First-principles data

Compound	Space group	System	Method	Remark	Result	expt.
pyrochlore Y2Ge2O7	Fd-3m	-1.2% uniaxial strain along [111]	PET-MAD-S 1.6 (machine-learned potential)	-	energy relative to the unstrained structure 1.616 meV per atom; uniaxial normal stress (compression negative) -3.893 GPa	-
MgPbZnS3	P3m1	-	PW91	-	CBM effective mass 0.28 m₀	-
cubic K3Sb	Fm-3m	at 1 GPa	PET-OMAD-S (machine-learned potential)	-	wavenumber of the lowest-lying optical phonon at the Brillouin zone centre (negative if imaginary) 70.49 cm⁻¹	-
Sr2ZrTiO6	P4mm	-	PBE	doubtful: it includes the strain energy of another functional's geometry	heat of formation -3.16 eV atom⁻¹	-
AgCu2Al	R-3m	at 8 GPa	EAM (force field)	-	volume 13.5 Å3/atom	-
ZnO	P42/mmc	-	PBE	doubtful	ρ 5.448 g cm⁻³	ZnO (P63mc): density 5.606 g/cm³ (bulk)
Hf2ZrTiO8	C222	+3% biaxial strain in the (001) plane	PBEsol	-	unit cell dimension a 5.718 angstrom; b lattice parameter 10.63 angstrom; lattice parameter c 5.357 angstrom; ρ 6.367 g cm⁻³; ⟨dNN⟩ 2.007 angstrom; min. Ti–1NN distance 1.957 angstrom	-
ScAl3C3	P63/mmc	+1.5% biaxial strain in the (0001) plane	PBEsol	-	volume 11.8 Å3/atom	unstrained ScAl3C3 (P63/mmc): volume 11.68 Å³/atom (diffraction)
MgZnO2	R-3m	-	LDA	-	computed Eg 2.60 eV	Mg0.5Zn0.5O (alloy): band gap 4.5 eV (film, metastable solid solution)
CrSiTe3	-	sheet	MS2	-	maximum site-projected spin moment 2.768 Bohr magnetons	-
CdPt7	Fm-3m	-	PET-OMat-S (machine-learned potential)	without LO-TO splitting	highest Γ-point phonon frequency 202 cm⁻¹	-
VSnSe4	-	sheet, -0.8% biaxial strain in its plane	PBEsol	doubtful	magnetic moment per atom 0.00 μB/atom	-